DFT results

Within r2SCAN+rVV10, tungsten(IV) telluride (WTe2) (space group Pa-3) is found to have a total magnetic moment per atom of 0.7 μ_B/atom.
Li2Ni6B (space group Fm-3m) was studied in PBE, where its total magnetic moment per atom equals 0.2 μ_B/atom.
Li2C2O4 (space group C2/m) was studied in r²SCAN, where its total magnetic moment per atom equals 0.0 μ_B/atom.
As measured, Fe2AlB2 (Cmmm) has a saturation moment per atom of 0.48 μB (2 K, saturation magnetisation). Fe2AlB2 (space group P4/mbm) was studied in r²SCAN, where its total magnetic moment per atom equals 0.6 μ_B/atom.
Within PBE, CaCdSn (space group P-62m) is found to have a total magnetic moment per atom of 0.0 μ_B/atom.
Within r²SCAN, Li2Fe3Ni9AlP6 (space group P-6) is found to have a total magnetic moment per atom of 0.3 μ_B/atom.
LiFe6PdN2 (space group Immm) was studied in r²SCAN, where its total magnetic moment per atom equals 1.7 μ_B/atom.
Mg(CN)2 (space group P-43m) was studied in PBE, where its total magnetic moment per atom equals 0.0 μ_B/atom.
EuAlHO2 (space group P4/mmm) was studied in r²SCAN, where its total magnetic moment per atom equals 1.4 μ_B/atom.
Within r2SCAN+D4, AgI (space group F-43m) is found to have a total magnetic moment per atom of 0.0 μ_B/atom.
Rb2KLuF6 (space group P21/c) was studied in HSE06, where its total magnetic moment per atom equals 0.0 μ_B/atom.
Within PBE, potassium hexafluoroniobate(V) (KNbF6) (space group R-3) is found to have a total magnetic moment per atom of 0.0 μ_B/atom.
SrCu2ThTe4 (space group C2/m) was studied in HSEsol, where its total magnetic moment per atom equals 0.0 μ_B/atom.
Within PBE, BaHo2NiO5 (space group Immm) (remark: 4f moments left out) is found to have a total magnetic moment per atom of 0.0 μ_B/atom.
Within r²SCAN, LuBiF6 (space group Cmme) is found to have a total magnetic moment per atom of 0.0 μ_B/atom.
Within r2SCAN+rVV10, CaMgSi2O4(OH)4 (space group P1) is found to have a total magnetic moment per atom of 0.0 μ_B/atom.
BaPt2Cu3 (space group P6/mmm) was studied in r²SCAN, where its total magnetic moment per atom equals 0.0 μ_B/atom.
Within r2SCAN+rVV10, plumbous iodide (PbI2) (space group Pa-3) is found to have a total magnetic moment per atom of 0.0 μ_B/atom.
Li2ZnBe2Se4 (space group P-4m2) was studied in r2SCANh, where its total magnetic moment per atom equals 0.0 μ_B/atom.
Within r²SCAN, Ca2Ni3Si5 (space group Ibam) is found to have a total magnetic moment per atom of 0.0 μ_B/atom.
Within r2SCAN+U, K2Fe3O6 (space group P-1) is found to have a total magnetic moment per atom of 0.4 μ_B/atom.
Within r²SCAN, Cs2TeF6 (space group R3m) is found to have a total magnetic moment per atom of 0.0 μ_B/atom.
RhI2Cl (space group C2/m) was studied in r2SCAN+rVV10, where its total magnetic moment per atom equals 0.0 μ_B/atom.
Sc6Tl2B (space group P-3m1) was studied in r²SCAN, where its total magnetic moment per atom equals 0.1 μ_B/atom.